DFT results

ordered GaTe<sub>0.5</sub>Se<sub>0.5</sub> (P-6m2, No. 187), under biaxial strain of -2% in the (0001) plane by PET-OMat-S+D3(BJ) (machine-learned potential) -> total energy per atom referenced to zero strain 6.744 meV/atom, mean in-plane stress σ<sub>∥</sub> (positive = tensile) -2.066 GPa
ordered Sn<sub>1.5</sub>Ge<sub>0.5</sub>C (P3m1, No. 156) by GGA-PBE -> electronic DOS in a window of about ±0.4 eV centered on the Fermi energy 0.164 states/eV per atom
InGaAlSb3 (P3m1) by optB88-vdW -> ΔH<sub>f</sub> -0.17 eV atom⁻¹
NbCr2CN2 (P3m1) by GGA-PBEsol -> electronic DOS in a window of about ±0.2 eV centered on the Fermi energy 0.363 states/eV per atom
PdNb2S6, sheet, +2% biaxial strain in its plane by rev-vdW-DF2 -> electronic DOS in a window of about ±0.2 eV centered on the Fermi energy 0.148 states/eV per atom, total energy per atom referenced to zero strain 8.999 meV/atom, mean in-plane 2D stress (positive = tensile) 2.109 N/m
Y<sub>3</sub>Cr<sub>2</sub>Si<sub>3</sub> (Cmcm, No. 63) by GGA-PBE -> a 4.168 Å, length of lattice vector b 10.93 Å, length of lattice vector c 13.79 Å
Sn<sub>5</sub>C<sub>3</sub>Ge<sub>2</sub> (P3m1, No. 156) by PET-MAD-S 1.6 (machine-learned potential) -> volume per atom 21.0 Å^3/atom
CoPdSi<sub>4</sub> (P4/mmm, No. 123) by GGA-PBE -> volume per atom 14.4 Å^3/atom
KScO<sub>2</sub> (R-3m, No. 166), uniaxially strained by -1.5% along [1-100] by LDA -> total energy per atom referenced to zero strain 2.031 meV/atom, uniaxial stress σ (positive in tension) -3.343 GPa
Co<sub>4</sub>Ni<sub>3</sub>Cu (Pmmm, No. 47), uniaxially strained by -1.5% along [010] by LDA -> longest Co–X distance (X = first-shell neighbor) 2.454 Å, ⟨ε<sub>⊥</sub>⟩ 0.541 %
ordered Al<sub>0.5</sub>Ga<sub>0.5</sub>As (P4/mmm, No. 123) by PBE+D3 -> electronic DOS in a window of about ±0.2 eV centered on the Fermi energy 0.505 states/eV per atom, average Fermi velocity 6.947 10⁵ m/s, Hill shear modulus 22.26 GPa, Young's modulus (Voigt–Reuss–Hill average) 61.10 GPa, elastic stiffness coefficient c<sub>11</sub> 114.1 GPa, elastic stiffness coefficient c<sub>12</sub> 84.36 GPa
MoRuN<sub>2</sub> (Cmc2<sub>1</sub>, No. 36), under biaxial strain of +2% in the (001) plane by GGA-PBE -> a 5.803 Å, length of lattice vector b 9.950 Å, length of lattice vector c 5.679 Å, mass per unit volume 9.117 g/cc, mean NN distance 2.060 Å, shortest Mo nearest-neighbour distance 2.059 Å
FeNbSe<sub>4</sub> (P-6m2, No. 187) by GGA-PBE (remark: doubtful: the run may have ended in a false, metastable or unconverged electronic or spin state) -> magnetic moment per atom 0.00 μB/atom
ordered Hf<sub>1.5</sub>Zr<sub>0.5</sub>CN (C2/m, No. 12), under biaxial strain of +2.4% in the (001) plane by GGA-PBE -> longest Zr–X distance (X = first-shell neighbor) 2.380 Å, out-of-plane strain normal to (001) -1.135 %
ThRu2Ge2 (I4/mmm), +0.8% uniaxial strain along [110] by rev-vdW-DF2 -> electronic DOS in a window of about ±0.2 eV centered on the Fermi energy 0.475 states/eV per atom
zinc indium selenide (Aem2, No. 39) by MACE-MPA-0 (machine-learned potential) -> ΔH<sub>f</sub> -0.60 eV atom⁻¹
zinc monoselenide (P6<sub>3</sub>mc, No. 186), in the ZnS lattice by LDA (VWN) -> calculated direct gap E<sub>g</sub>,dir 1.588 eV; vs experiment: unstrained ZnSe (wurtzite, P63mc): band gap = 2.8 eV (0 K, direct)
molybdenum monocarbide (P3m1, No. 156), under biaxial strain of -1.5% in the (0001) plane by LDA -> a 3.453 Å, length of lattice vector c 21.86 Å, mass per unit volume 7.945 g/cc, mean NN distance 1.998 Å, shortest C nearest-neighbour distance 1.993 Å, longest C–X distance (X = first-shell neighbor) 2.215 Å; vs experiment: unstrained MoC (hexagonal): density = 9150 kg/m³, or 9.15 g/cm³
Na<sub>2</sub>MgSi<sub>2</sub>O<sub>6</sub> (R-3, No. 148) by GGA-PBE -> ΔH<sub>f</sub> -2.31 eV atom⁻¹
ordered KTa<sub>0.5</sub>Nb<sub>0.5</sub>O<sub>3</sub> (Fm-3m, No. 225) by MACE-MPA-0 (machine-learned potential) (remark: without LO-TO splitting) -> highest optical phonon frequency at Γ 863 1/cm
ordered Mg<sub>0.25</sub>Zn<sub>0.75</sub>O (P3m1, No. 156), uniaxially strained by +4.5% along [0001] by GGA-PBEsol -> total energy per atom referenced to zero strain 10.40 meV/atom, uniaxial stress σ (positive in tension) 6.812 GPa
H<sub>2</sub>TaSbS<sub>6</sub> (R3, No. 146) by LDA (remark: doubtful: it relaxed to a cell whose proportions differ from the given one's by over 8%) -> volume per atom 16.4 Å^3/atom
Nb5Si3 (P63/mcm), -1% biaxial strain in the (11-20) plane by GGA-PBEsol -> volume per atom 15.7 Å^3/atom; vs experiment: unstrained Nb5Si3 (I4/mcm): volume = 15.91 Å³/atom (diffraction)
Bi4S3Te3 (R3m), +2% uniaxial strain along [1-100] by LDA (remark: doubtful: the gap is so narrow that the bands may be inverted) -> hole conductivity effective mass (directional harmonic mean) 0.211 m₀